First-principles data

Task: estimate the r2SCAN+rVV10 result for C2H14N6O6P2Zn (space group Fdd2).
Answer: volume 9.9 A^3/atom
In the lab, it shows a volume of 10.20 Å³/atom (298 K, diffraction).

Q: What does r²SCAN give for La2Pt3Al5 (space group Cmc2_1)?
A: The per-atom electron population of the occupied La(5d) states is 2.4, the normalized first moment of the occupied La 5d projected density of states about EF is -2.78 eV, the per-atom electron population of the occupied La(4f) states is 0.2, the normalized first moment of the occupied La 4f projected density of states about EF is -2.08 eV, the per-atom electron population of the occupied Pt(5d) states is 9.0 and the normalized first moment of the occupied Pt 5d projected density of states about EF is -3.87 eV.

Task: estimate the r2SCAN+rVV10 result for C18H10Cl2N2O2 (space group P-1).
Answer: Bader partial charge averaged over C sites 0.21 e, Bader partial charge averaged over H sites 0.18 e, Bader partial charge averaged over O sites -1.24 e, Bader partial charge averaged over N sites -1.31 e and Bader partial charge averaged over Cl sites -0.26 e

Q: What does r2SCAN+rVV10 give for CsFeNpS3 (space group Cmcm)?
A: The volume is 26.9 A^3/atom.

Q: What does r2SCAN+U give for K4Pu2Br9 (space group P-3c1)?
A: The depth of the other spin channel's band edge below the valence band maximum is 3.40 eV and the fully spin-polarised energy range at the bottom of the conduction band is 1.60 eV.

Q: What does r2SCAN+rVV10 give for In2HfI6 (space group R-3)?
A: The energy above hull (E_hull) is 12 meV/atom, the atomisation energy per atom is 3.11 eV/atom, the mass per unit volume is 5.42 g/cc and the SOC-corrected formation energy is -0.793 eV/atom.

Q: What does r²SCAN give for V3WMo (space group C2/m)?
A: The spectral width of the indefinite-permittivity range is 0.00 eV and the average interband ε₂ between 800 and 2500 nm is 43.

Q: What does r²SCAN give for η-W4Co2C?
A: The volume is 12.7 A^3/atom.

Task: estimate the r2SCAN+rVV10 result for Tl2Ac2US6 (space group C2/m).
Answer: hole effective mass along the b axis 19 m_0 and hole effective mass at 10° from the normal to the ab plane 28 m_0

Q: What does r²SCAN give for Ag4Al (space group I4/m)?
A: The intensity reflection coefficient at 450 nm is 58 %, the intensity reflection coefficient at 550 nm is 72 %, the intensity reflection coefficient at 633 nm is 89 % and the intensity reflection coefficient at 650 nm is 91 %.

Task: estimate the r2SCAN+U+rVV10 result for WP5O15 (space group P21/m).
Answer: per-atom electron population of the occupied W(5d) states 3.2, mean energy of the filled tungsten 5d states measured from the valence band edge -6.03 eV, per-atom electron population of the occupied P(3p) states 1.1, mean energy of the filled phosphorus 3p states measured from the valence band edge -6.84 eV, per-atom electron population of the occupied O(2p) states 4.8 and mean energy of the filled oxygen 2p states measured from the valence band edge -4.60 eV

Q: What does r²SCAN give for CuCrZrS4 (space group P2/m)?
A: The per-atom electron population of the occupied Cu(3d) states is 9.7, the mean energy of the filled copper 3d states measured from the valence band edge is -2.15 eV, the per-atom electron population of the occupied Cr(3d) states is 4.7, the mean energy of the filled chromium 3d states measured from the valence band edge is -2.82 eV, the per-atom electron population of the occupied Zr(4d) states is 2.7 and the per-atom electron population of the occupied S(3p) states is 4.7.